* Sm$_{2}$MnTiO$_{6}$ (space group P2$_{1}$/c): r2SCAN+U average volume per atom 12.2 Å3/atom; vs experiment: volume 12.14 Å³/atom (diffraction)